| crystal | space group | system | method | remark | result | observed |
|---|---|---|---|---|---|---|
| Cd₃ZnS₄ | R3m | - | HSE06 hybrid DFT | - | computed band gap 2.32 eV | - |
| Sr₂AlIn₃ | Cm | - | HSE06 hybrid DFT | - | computed band gap 0.00 eV | - |
| Al2NP | Pmn21 | - | r2SCAN meta-GGA | doubtful | mean electron mass 0.28 m_e | - |
| Ag₂InGa | P4/mmm | on the lattice of Mg2InGa | SG4 | - | density of states within about 0.2 eV of the Fermi level 0.396 states/eV per atom | - |
| Y4AsSbBi2 | P2/m | - | rev-vdW-DF2 | doubtful: it includes the strain energy of another functional's geometry | energy of formation -1.15 eV/atom | - |
| Sc2SnSiO7 | Cm | - | DFT (PBEsol) | - | hole mass (harmonic mean over directions) 2.119 m_e; shear modulus (Hill average) 49.96 GPa; Young's modulus (Hill average) 132.0 GPa; Poisson's ratio (Hill average) 0.321; longitudinal speed of sound in a polycrystal 6.800 km/s | - |
| scrutinyite (PbO₂) | - | - | SCAN | - | volume 13.8 Å³/atom | volume 13.49 Å³/atom (diffraction) |
| ZrSiO4 | P63mc | - | HSE06 hybrid DFT | - | computed band gap 6.41 eV | ZrSiO4 (amorphous): band gap 6.0 eV |
| Mn₂Al₂SiGe | Imma | - | DFT-LDA | doubtful: it includes the strain energy of another functional's geometry | energy of formation -0.22 eV/atom | - |
| Zr₂RuVN₄ | P3m1 | - | TPSS | - | energy of formation -0.80 eV/atom | - |
| RbNaMg2As2 | P4mm | on the lattice of KNaMg2As2 | r2SCAN meta-GGA | without LO-TO splitting | top optical phonon 309 cm-1 | - |
| Ca₃MgAs₂N₆ | P1 | - | r2SCAN meta-GGA | doubtful | hole mass (harmonic mean over directions) 3.317 m_e | - |
| Sr₂SCl₂ | R-3m | - | HSE06+D3(BJ) | - | computed band gap 4.88 eV | - |
| Ba₂ScZrO₆ | Fm-3m | - | DFT-LDA | - | density of states within about 0.2 eV of the Fermi level 0.730 states/eV per atom | - |
| double antiperovskite Li₆OSI₂ | - | - | PBEsol+D3(BJ) | - | computed smallest direct gap 3.507 eV | - |
| NaSnH | P2₁/m | - | HSE06 hybrid DFT | - | computed band gap 0.35 eV | - |
| Ta₄VCN₄ | P3m1 | - | LDA (VWN) | - | density of states within about 0.2 eV of the Fermi level 0.366 states/eV per atom | - |
| Al5P4As | I-4m2 | at 2 GPa | GFN1-xTB (tight binding) | - | volume 20.9 Å³/atom | - |
| β-WB | Cmcm | -1.2% uniaxial strain along [010] | r2SCAN meta-GGA | - | lowest optical phonon at the zone centre (negative if imaginary) 159.9 cm⁻¹ | - |
| Lu₂RuNi₃ | R-3m | - | PET-OMat-S (machine-learned potential) | - | lowest optical phonon at the zone centre (negative if imaginary) 89.54 cm⁻¹ | - |
| Ca₃Se₂Te | P-3m1 | - | N12 | - | hole mass (harmonic mean over directions) 0.400 m_e; shear modulus (Hill average) 30.09 GPa; Young's modulus (Hill average) 73.95 GPa; elastic constant C11 83.12 GPa; elastic constant C12 23.77 GPa | - |
| Li2AlGaSe4 | I-4 | - | HSE06 hybrid DFT | - | mean electron mass 0.28 m_e | - |
| TaWS₃Te | P3m1 | +1% uniaxial strain along [1-100] | r²SCAN+D3(BJ) | - | lowest optical phonon at the zone centre (negative if imaginary) 23.05 cm⁻¹ | - |
| AgSnSb | F-43m | +1.5% uniaxial strain along [001] | PBEsol+D3(BJ) | without LO-TO splitting | top optical phonon 125 cm-1 | - |